Simulation summary

Calculations on Cu2S (space group C2/m) with r²SCAN+D3(BJ) (remark: doubtful) yield an average volume per atom of 14.1 Å³/atom. When Cu2S (P43212) is measured, the volume is 15.02 Å³/atom (diffraction).
With BEEF-vdW, we obtain for Ge4Se3S (space group Cm) an average volume per atom of 31.1 Å³/atom.
Calculations on scheelite-type CaMoO4 (space group I41/a) with HSE06 yield an average volume per atom of 13.1 Å³/atom. Measurements on it find a volume of 12.99 Å³/atom (298 K, diffraction).
With r²SCAN, we obtain for YPd5Sn (space group P4/mmm) an average volume per atom of 18.0 Å³/atom.
With PBEsol, we obtain for NaZn2GaO4 (space group #121) ((110)-plane biaxial strain: -1%) an average volume per atom of 12.1 Å³/atom.
Calculations on CaLaAl2Si2 (space group #164) with PET-OMAD-S (machine-learned potential) yield an average volume per atom of 21.9 Å³/atom.
With r²SCAN, we obtain for Y2Zn2Te (space group #187) an average volume per atom of 24.4 Å³/atom.
Calculations on ordered Cd0.2Zn0.8S (space group #160) with PET-OMAD-S (machine-learned potential) yield an average volume per atom of 20.3 Å³/atom.
With SevenNet-0+D3(BJ) (machine-learned potential), we obtain for HgMg3Te4 (space group Amm2) an average volume per atom of 33.6 Å³/atom.
Calculations on RhPt2Zn (space group Cmmm) (-1.5% biaxial strain in the (001) plane) with HSEsol yield an average volume per atom of 13.7 Å³/atom.
Calculations on Pb2SnSSe2 (space group #164) ((10-10)-plane biaxial strain: +1%) with PBEsol yield an average volume per atom of 27.0 Å³/atom.
Calculations on NaSrIrH6 (space group #216) with mBEEF yield an average volume per atom of 11.7 Å³/atom.
Calculations on chalcopyrite silver gallium disulfide with PBEsol yield an average volume per atom of 21.0 Å³/atom. In experiments on AgGaS2 (I-42d), the volume is 21.15 Å³/atom (diffraction).
Calculations on Fr2PdH6 (space group #225) (at 1 GPa) with PBEsol yield an average volume per atom of 19.1 Å³/atom.
With PBEsol, we obtain for MgCd2ZnSe4 (space group P-42m) an average volume per atom of 26.1 Å³/atom.
Calculations on Pb2Sn2S3Se (space group Pm) with SOGGA yield an average volume per atom of 24.9 Å³/atom.
Calculations on MgSc2Zr (space group #123) with vdW-DF3-opt2 yield an average volume per atom of 23.0 Å³/atom.
Calculations on K3SbTe3 (space group #160) with MACE-MPA-0 (machine-learned potential) yield an average volume per atom of 41.4 Å³/atom. In the lab, K3SbTe3 (P213) shows a volume of 40.09 Å³/atom (diffraction).
Calculations on Ga3NAs2 (space group #119) with r²SCAN+D3(BJ)-ATM yield an average volume per atom of 18.2 Å³/atom.
Calculations on SrAlGaB2O7 (space group #146) ((0001)-plane biaxial strain: +1.5%) with MACE-MPA-0 (machine-learned potential) yield an average volume per atom of 15.0 Å³/atom.
With MACE-MPA-0 (machine-learned potential), we obtain for HfSn3Zr4O2 (space group #69) an average volume per atom of 20.1 Å³/atom.
Calculations on V2CrMo2 (space group #107) with HISS yield an average volume per atom of 13.4 Å³/atom.
Calculations on BeZnTe2 (space group I-42d) with HSE06 yield an average volume per atom of 25.4 Å³/atom.
With optB88-vdW, we obtain for SnSe2 (space group I4/mcm) an average volume per atom of 26.3 Å³/atom. When SnSe2 (P-3m1) is measured, the volume is 25.64 Å³/atom (diffraction).
Calculations on Ta2RuAl3 (space group #194) with MACE-MPA-0 (machine-learned potential) yield an average volume per atom of 15.5 Å³/atom.
With HSE06, we obtain for MoAuSe4 (space group #10) an average volume per atom of 23.3 Å³/atom.
Calculations on molybdenum tetraphosphide (space group #12) with LDA yield an average volume per atom of 15.8 Å³/atom.
With r²SCAN, we obtain for Ba2In2O5 (space group P4/mmm) an average volume per atom of 16.5 Å³/atom. Experiment gives Ba2In2O5 (Ima2) a volume of 16.97 Å³/atom (diffraction).
With PBEsol, we obtain for Mg3ZnHg2O6 (space group #6) an average volume per atom of 11.8 Å³/atom.
Calculations on ZrRuCoAl (space group F-43m) with PET-OMat-S (machine-learned potential) yield an average volume per atom of 14.7 Å³/atom.
With r²SCAN, we obtain for Sr2MgAl (space group R3m) an average volume per atom of 39.8 Å³/atom.
With SCAN+rVV10, we obtain for monoclinic silicon monoarsenide an average volume per atom of 22.8 Å³/atom.